DFT results

| formula | symmetry | theory | result | measured |
|---|---|---|---|---|
| CaCrTi(PO4)3 | R3c | r2SCAN+U | electrons per atom (filled shells, Cr 3d) 4.0; band centre from the valence band top (filled shells, Cr 3d) -2.13 eV; electrons per atom (filled shells, Ti 3d) 1.9; band centre from the valence band top (filled shells, Ti 3d) -4.67 eV; electrons per atom (filled shells, P 3p) 1.0; band centre from the valence band top (filled shells, P 3p) -5.78 eV | - |
| La5Rh4Si10 | P4/mbm | DFT (r2SCAN) | field gradient Vzz (Rh) -1.19 ×10²¹ V/m²; field gradient's asymmetry (Rh) 0.74 | - |
| AtFYb | P4/nmm | r2SCAN+rVV10 | calculated least direct gap 0.50 eV; calculated band gap with spin-orbit coupling 0.00 eV | - |
| T-YTaO4 | I41/a | DFT (r2SCAN) | volume 12.3 Å³ per atom | YTaO4 (P2/c): volume 12.22 Å³/atom (diffraction) |